First-principles data

InGa3O6 (space group Cm), +4.5% biaxial strain in the (001) plane by HSE06@PBE -> calculated smallest direct gap 2.578 eV [experimental value: In0.5Ga1.5O3 (alloy, monoclinic beta-Ga2O3 type (dominant), C2/m): band gap 4.55 eV (film)]
GaAl3Sb2As2 (space group Pm) by GW (G₀W₀@PBEsol) -> calculated smallest direct gap 0.956 eV
ordered CuGa$_{0.5}$Al$_{0.5}$O$_2$ (space group C2/m, #12) by hybrid DFT (HSE06) -> calculated smallest direct gap 3.173 eV
CdHgH3F (space group Amm2) by DFT (LDA) -> calculated smallest direct gap 1.941 eV
SnHfSiO$_6$ (space group P1, #1) by DFT-PBE -> calculated smallest direct gap 3.437 eV
ordered Sc$_{0.25}$Ga$_{0.25}$Al$_{0.5}$N (space group P$\bar{4}$2m, #111), P = 15 GPa by DFT (LDA) -> calculated smallest direct gap 3.625 eV
ordered Sn$_{0.5}$Si$_{0.5}$O$_2$ (space group Cmmm, #65), +4.5% shear, axes [010] and [100] by PBE0@PBE -> calculated smallest direct gap 4.774 eV
SnBiSbTe$_4$, sheet by HSE06@PBE -> calculated smallest direct gap 1.037 eV
MoSSe (space group P$\bar{3}$m1, #164) by HSE06@PBE -> calculated smallest direct gap 2.108 eV
Rb$_2$TeO$_3$ (space group C2/m, #12), (010) in-plane biaxial strain of -2% by HSE06@PBE -> calculated smallest direct gap 4.951 eV
LuSi2NbO8 (space group I-4m2), +1.2% biaxial strain in the (100) plane by HSE06@PBE -> calculated smallest direct gap 5.073 eV
Y$_2$TaSbO$_8$ (space group Cm, #8) by HSEsol -> calculated smallest direct gap 5.160 eV
ordered PbHf$_{0.5}$Ti$_{0.5}$O$_3$ (space group P4/mmm, #123), relaxed from P4/mmm by PBEsol0 -> calculated smallest direct gap 3.505 eV
TiC (space group P3m1) by hybrid DFT (HSE06) (remark: doubtful: the gap is so narrow that the bands may be crossed or inverted) -> calculated smallest direct gap 0.637 eV
ordered InP$_{0.6}$As$_{0.4}$ (space group Cm, #8), uniaxial ε_[001] = -1.5%, ε$_⊥$ = 0 by DFT (r2SCAN) -> calculated smallest direct gap 0.662 eV [experimental value: InP0.6As0.4 (alloy, F-43m): band gap 0.93 eV (film, 4 K, photoluminescence)]
LaY5Al2O12 (space group Cm), +1.12% shear strain between [001] and [010] by DFT (LDA) -> calculated smallest direct gap 4.479 eV
ordered Ga$_{0.5}$In$_{0.5}$N (space group R$\bar{3}$m, #166), -3.6% biaxial strain parallel to (0001), zero out-of-plane strain by DFT-PBEsol -> calculated smallest direct gap 0.930 eV [experimental value: Ga0.5In0.5N (alloy, wurtzite, P63mc): band gap 1.75 eV (film, 295 K, optical absorption)]
La$_2$YScO$_6$ (space group P3m1, #156) by PW91 -> calculated smallest direct gap 3.369 eV
ordered InGa$_{0.5}$Al$_{0.5}$O$_3$ (space group P$\bar{6}$m2, #187) by PBE+D3(BJ) -> calculated smallest direct gap 1.949 eV
TlGaAl$_2$Sb$_4$ (space group P$\bar{4}$m2, #115) by DFT (r2SCAN) -> calculated smallest direct gap 0.360 eV
AlYO$_3$ (space group P3m1, #156) by DFT-PBEsol -> calculated smallest direct gap 3.051 eV
Mo4S3Te5 (space group Pm) by DFT (LDA) -> calculated smallest direct gap 0.928 eV
ordered Cd$_{0.5}$Zn$_{0.5}$F$_2$ (space group Cmmm, #65) by DFT-PBE -> calculated smallest direct gap 2.976 eV
ordered PbSe$_{0.5}$Te$_{0.5}$ (space group P4mm, #99), uniaxially strained by -0.5% along [001] by DFT-PBEsol -> calculated smallest direct gap 0.324 eV [experimental value: unstrained PbSe0.5Te0.5 (alloy, Fm-3m): band gap 0.3 eV (300 K, optical gap)]